rVV10 predicts that triclinic C₄H₅N₃O₅ (P-1, no. 2) (biaxial ε∥ = -1.5%, (001) plane) has a calculated band gap Eg of 2.40 eV.
HSE06 gives tetragonal InMoIr₂ (P4/mmm, no. 123) (constrained to the MgMoIr₂ lattice) a calculated band gap Eg of 0.00 eV.
PBEsol predicts that double perovskite Ba₂MgMoO₆ has a calculated band gap Eg of 2.16 eV. Experiment gives Ba2MgMoO6 (Fm-3m) a band gap of 2.7 eV (powder, diffuse reflectance).
OFR2 gives rhombohedral Ag₃InSnBi (R3, no. 146) a calculated band gap Eg of 0.00 eV.
rev-vdW-DF2 predicts that orthorhombic GaAlNBi (Pmn2₁, no. 31) (biaxial ε∥ = +1.2%, (010) plane) has a calculated band gap Eg of 0.00 eV.
DD-PBE0 gives Cd3HgS4 (Amm2) (+0.75% biaxial strain in the (010) plane) a calculated band gap Eg of 1.60 eV.
LDA predicts that tetragonal TiAg₂Pt (P4/mmm, no. 123) has a calculated band gap Eg of 0.00 eV.
r²SCAN gives Cu2Al5 (R-3m) (-0.8% biaxial strain in the (0001) plane) a calculated band gap Eg of 0.00 eV.
HISS gives orthorhombic Co₂InAg₃Ru₄ (Amm2, no. 38) (constrained to the Co₂InAg₃Cu₄ lattice) a calculated band gap Eg of 0.00 eV.
PBE0 gives triclinic CsSnS₃ (P-1, no. 2) a calculated band gap Eg of 3.55 eV. In the lab, it shows a band gap of 2.44 eV (triclinic).
HSE06 predicts that Sr3Ga3Ge2NbO14 (P321) has a calculated band gap Eg of 5.20 eV.
PBEsol gives tetragonal Mn₄AgAl₅ (P4/mmm, no. 123) a calculated band gap Eg of 0.00 eV.
HSE12s predicts that monoclinic Pt₃Ag₂Cu₂ (C2/m, no. 12) (constrained to the Co₃Ag₂Cu₂ lattice) (remark: doubtful: it relaxed to a cell whose proportions differ from the given one's by over 8%) has a calculated band gap Eg of 0.00 eV.
LDA predicts that trigonal Sb₆SeTe₈ (P3m1, no. 156) (remark: doubtful: the gap is so narrow that the bands may be crossed or inverted) has a calculated band gap Eg of 0.13 eV.
HSE06 gives triclinic CoNi₂Sn₈ (P-1, no. 2) a calculated band gap Eg of 0.00 eV.
TASK gives tetragonal Bi₄Ti₃O₁₂ a calculated band gap Eg of 2.44 eV. In experiments on Bi4Ti3O12 (phase not stated), the band gap is 2.9 eV (photocatalyst sample).